We ran PBEsol on tetragonal La2Pt3Pd3 in P-4m2 (ε_biax = -1% in the (100) plane) (remark: doubtful) and found that its density of states within about 0.2 eV of the Fermi level is 0.514 states/eV per atom.
When tetragonal La2FeAlO6 in P4/mmm is calculated with WC, the magnetic moment is 0.23 μB per atom.
We ran r2SCAN on orthorhombic TaNb3P4 in Pmm2 (ε_biax = -1.2% in the (010) plane) and found that its lattice constant a is 3.292 Å, its lattice constant b is 3.369 Å, its lattice constant c is 11.29 Å, its density is 7.740 g/cm³, its mean distance to the nearest neighbour is 2.520 Å and its shortest distance from Ta to its first shell of neighbours is 2.522 Å.
We ran PBEsol+D3(BJ) on rhombohedral BeMg3Hg3S7 in R3m and found that its calculated smallest direct gap is 0.732 eV.
We ran LAK on tetragonal Ga4SbAs2P in P-42m and found that its calculated band gap is 0.69 eV.
We ran PBE on rhombohedral HgCdC2O6 in R-3 (ε_biax = +4.5% in the (0001) plane) and found that its hole mass (harmonic mean over directions) is 1.827 m_e and its mean in-plane stress, positive in tension is 5.820 GPa.
When MgCdZn2O4 in Amm2 is calculated with PBE, the lowest optical phonon at the zone centre (negative if imaginary) is 54.57 cm⁻¹.
When trigonal Mg2Zn2Se3Te in P3m1 is calculated with LDA, the electron effective mass is 0.11 electron masses.
We ran CHGNet 0.3.0 (machine-learned potential) on Ga4Al3PAs6 in R3m (at 3 GPa) and found that its volume is 22.0 Å³ per atom.
We ran LDA on monoclinic PtPd2NiSi4 in Pm (ε_biax = +1% in the (001) plane) and found that its density of states within about 0.2 eV of the Fermi level is 0.257 states/eV per atom, its energy relative to the unstrained cell is 1.843 meV/atom and its mean in-plane stress, positive in tension is 2.567 GPa.
When tausonite (strontium titanium oxide) is calculated with PBEsol, the volume is 11.8 Å³ per atom. As measured, it has a volume of 11.91 Å³/atom (diffraction).
When C15 CaAl2 in Fd-3m is calculated with PBE, the volume is 21.4 Å³ per atom. Measurements on it find a volume of 21.49 Å³/atom (diffraction).